Simulation summary

Calculations on Zr2AuSb3 (P-4m2, tetragonal) with r2SCAN+rVV10 yield a mean atomic volume of 25.6 A^3/atom.
With r2SCAN, we obtain for Ti6Co7Al16 (Fm-3m) a mean atomic volume of 13.8 A^3/atom.
Calculations on Gd3InO6 (Ia-3, cubic) with r2SCAN+rVV10 yield a mean atomic volume of 15.0 A^3/atom.
With r2SCAN+rVV10, we obtain for Cs2ZrCl6 (Fm-3m) a mean atomic volume of 30.5 A^3/atom. In experiments on it, the volume is 31.50 Å³/atom (diffraction).
Calculations on Cs2CuAuBr6 (I4/mmm) with r2SCAN+rVV10 yield a mean atomic volume of 31.4 A^3/atom.
Calculations on Sc2VAl3 (R-3m, rhombohedral) with r2SCAN yield a mean atomic volume of 18.2 A^3/atom.
With optB86b-vdW, we obtain for CdSb4Te7 (P-3m1) a mean atomic volume of 31.6 A^3/atom.
Calculations on Sr3Ga2O6 (R3c, rhombohedral) with r2SCAN+U yield a mean atomic volume of 16.1 A^3/atom.
Calculations on Ga24ReB7N32 (P1, triclinic) with r2SCAN yield a mean atomic volume of 10.3 A^3/atom.
Calculations on BaSr11V24O72 (Pm, monoclinic) with r2SCAN yield a mean atomic volume of 12.6 A^3/atom.
Calculations on Sr2As2S5 (Pca2_1, orthorhombic) with r2SCAN+rVV10 yield a mean atomic volume of 24.1 A^3/atom.
Calculations on KAg7Rh8S16 (Cm, monoclinic) with r2SCAN yield a mean atomic volume of 19.4 A^3/atom.
With r2SCAN, we obtain for Ca3Ga3Al2 (Cmcm, orthorhombic) a mean atomic volume of 22.6 A^3/atom.
Calculations on Pd7Te (Fm-3m, cubic) with PBEsol yield a mean atomic volume of 15.3 A^3/atom.
Calculations on Mn12Ge5 (R32, rhombohedral) with r2SCAN yield a mean atomic volume of 15.0 A^3/atom.
With PBEsol, we obtain for hcp cadmium metal a mean atomic volume of 20.9 A^3/atom. As measured, it has a volume of 21.59 Å³/atom (diffraction).